{"formula": "In2BNP2", "sg": "Cm", "xc": "DFT-HSE06", "computed smallest direct gap [eV]": 0.649}
{"formula": "InGaSTe2", "sg": "Cc", "case": "-1% biaxial strain in the (001) plane", "xc": "evGW@r²SCAN", "computed smallest direct gap [eV]": 2.544}
{"formula": "ZnHfN2", "sg": "P3m1", "case": "at 15 GPa", "xc": "QSGW", "computed smallest direct gap [eV]": 4.348}
{"formula": "SrMgPCl", "sg": "P3m1", "xc": "DFT-HSE06", "computed smallest direct gap [eV]": 3.112}
{"formula": "InGaN2", "sg": "I-42d", "xc": "vdW-DF", "computed smallest direct gap [eV]": 0.691, "expt.": "In0.5Ga0.5N (alloy, wurtzite, P63mc): band gap 1.75 eV (film, 295 K, optical absorption)"}
{"formula": "AlGa3N3P", "sg": "Cm", "xc": "DFT-HSE06", "computed smallest direct gap [eV]": 0.549}
{"formula": "GaBNAs", "sg": "P-6m2", "case": "-1% biaxial strain in the (0001) plane", "xc": "GLLB-SC", "computed smallest direct gap [eV]": 0.689}
{"formula": "zinc-blende CdSe", "case": "+2% uniaxial strain along [110]", "xc": "M08-HX", "computed smallest direct gap [eV]": 3.691, "expt.": "unstrained CdSe (zincblende, F-43m): band gap 1.7 eV (300 K)"}
{"formula": "NaAg2InCl6", "sg": "R3", "case": "-1.5% biaxial strain in the (0001) plane", "xc": "HISS", "computed smallest direct gap [eV]": 4.058}
{"formula": "Pb5Se4Te", "sg": "C2/m", "xc": "DFT-HSE06", "computed smallest direct gap [eV]": 0.870}
{"formula": "TeO2", "sg": "C2/c", "xc": "HSE06+D3(BJ)", "computed smallest direct gap [eV]": 4.859, "expt.": "TeO2 (alpha-TeO2 (paratellurite), P41212): smallest direct gap 3.79 eV (powder, diffuse reflectance spectroscopy)"}
{"formula": "Hf3Si5C8", "sg": "P3m1", "xc": "HISS", "computed smallest direct gap [eV]": 1.734}
{"formula": "MoO2Br2", "sg": "Cc", "xc": "B1WC", "computed smallest direct gap [eV]": 2.238}
{"formula": "MgInAlTe4", "sg": "I-4", "case": "-2% uniaxial strain along [100]", "xc": "DFT-PBEsol", "computed smallest direct gap [eV]": 1.326}
{"formula": "Al2PBi", "sg": "I-42d", "case": "+1.5% uniaxial strain along [001]", "xc": "DFT-HSE06", "computed smallest direct gap [eV]": 1.585}
{"formula": "Mg3ZnSe3Te", "sg": "Pm", "case": "on the lattice of Cd3ZnSe3Te", "xc": "r²SCAN+SOC", "computed smallest direct gap [eV]": 2.175}
{"formula": "ScAgSe2", "sg": "R3m", "case": "+3% uniaxial strain along [0001]", "xc": "N12-SX", "computed smallest direct gap [eV]": 2.059}
{"formula": "K2Tl3InBr6", "sg": "C2", "case": "+1% biaxial strain in the (001) plane", "xc": "DFT-HSE06", "computed smallest direct gap [eV]": 3.292}
{"formula": "ThSe2Cl2", "sg": "C2/m", "case": "-1.5% biaxial strain in the (001) plane", "xc": "rVV10", "computed smallest direct gap [eV]": 0.882}
{"formula": "Ga5P2As3", "sg": "Imm2", "xc": "OFR2", "computed smallest direct gap [eV]": 1.211, "expt.": "GaAs0.6P0.4 (alloy, F-43m): band gap 1.91 eV (300 K)"}
{"formula": "Mg4Se3O", "sg": "P-43m", "case": "on the lattice of Mg4Te3O", "xc": "DFT-HSE06", "computed smallest direct gap [eV]": 1.787}
{"formula": "Rb2K2BeAsP", "sg": "R3m", "case": "-1% uniaxial strain along [11-20]", "xc": "DFT-HSE06", "computed smallest direct gap [eV]": 1.584}
{"formula": "wolframite-type MgMoO4", "sg": "P2/c", "case": "-2.4% biaxial strain in the (001) plane", "xc": "optB88-vdW", "computed smallest direct gap [eV]": 2.623, "expt.": "MgMoO4 (C2/m): optical gap 4.97 eV (the energy at which the edge's Urbach tails converge, from 100 to 500 K, by optical absorption, on a single crystal)"}
{"formula": "Ba2IrH5", "sg": "I4mm", "xc": "DFT-HSE06", "computed smallest direct gap [eV]": 0.778}
{"formula": "MgGa4O7", "sg": "C2/c", "xc": "TASK", "computed smallest direct gap [eV]": 4.641}
{"formula": "CsInBr2", "sg": "R-3m", "case": "+2.25% biaxial strain in the (0001) plane, other dimensions held", "xc": "DFT-PBEsol", "computed smallest direct gap [eV]": 2.786}
{"formula": "SnSi3", "sg": "P-4m2", "case": "+3% uniaxial strain along [100]", "xc": "revM11", "computed smallest direct gap [eV]": 4.500}
{"formula": "B3PAsSb", "sg": "P3m1", "xc": "r²SCANh", "computed smallest direct gap [eV]": 2.292}
{"formula": "In2AlBN4", "sg": "I-4", "xc": "DFT-PBEsol", "computed smallest direct gap [eV]": 1.467}
{"formula": "SiSn", "sg": "I212121", "xc": "HSE12", "computed smallest direct gap [eV]": 0.967}
{"formula": "ZB GaAs", "case": "+2% biaxial strain in the (110) plane", "xc": "DFT-HSE06", "computed smallest direct gap [eV]": 0.976, "expt.": "unstrained GaAs (sphalerite, F-43m): band gap 1.42 eV (298 K)"}
{"formula": "Ca4TaNbN6", "sg": "C2", "xc": "DFT-HSE06", "computed smallest direct gap [eV]": 2.705, "hole mass (harmonic mean over directions) [m_e]": 0.550, "shear modulus (Hill average) [GPa]": 56.98, "Young's modulus (Hill average) [GPa]": 148.5, "Poisson's ratio (Hill average)": 0.304, "longitudinal speed of sound in a polycrystal [km/s]": 6.563}